Computed values

1. Ge2SiC (space group Cm), +4.5% uniaxial strain along [001]: GGA-PBEsol electronic density of states near the Fermi level (within about 0.2 eV) 0.120 states/eV per atom, strain energy 14.33 meV/atom, uniaxial stress σ (positive in tension) 6.667 GPa
2. WMo₂N₃ (space group P6̄m2, hexagonal): r²SCAN unit cell dimension a 2.849 Å, c-axis length 17.15 Å, ρ_calc 11.51 g/cm^3, nearest-neighbor distance averaged over all atoms 2.169 Å, shortest bond length from Mo to its first coordination sphere 2.165 Å, d_max from Mo to its first coordination shell 2.201 Å
3. Pr₂MgSnO₆ (space group P4/mmm, tetragonal): GGA-PBEsol unit cell dimension a 3.945 Å, c-axis length 7.951 Å, ρ_calc 6.991 g/cm^3, nearest-neighbor distance averaged over all atoms 2.097 Å, shortest bond length from Pr to its first coordination sphere 2.604 Å, d_max from Pr to its first coordination shell 3.011 Å
4. 1T-SnSe₂ (space group P3̄m1, trigonal), uniaxial strain ∥ [11̄00]: +1%: rev-vdW-DF2 volume per atom 27.0 Å^3/atom [experiment: unstrained SnSe2 (P-3m1): volume 25.73 Å³/atom (diffraction)]
5. Cd₂ZnS₂Se (space group P3m1, trigonal), biaxial ε∥ = +1.5%, (0001) plane: GLLB-SC calculated electronic band gap 1.72 eV
6. Mg₃Cd₄HgSe₈ (space group Pm, monoclinic), biaxial ε∥ = -1%, (010) plane: SevenNet-0 (machine-learned potential) strain energy 1.103 meV/atom, average of the two in-plane principal stresses (tension taken as positive) -0.603 GPa
7. Ti₃Co₃Ge₂Si (space group P6̄, hexagonal): LDA electronic density of states near the Fermi level (within about 0.2 eV) 0.781 states/eV per atom
8. α-Ta₅Si₃ (space group I4/mcm, tetragonal), biaxial ε∥ = +1%, (001) plane: LDA strain component in the direction normal to (001) -0.760 %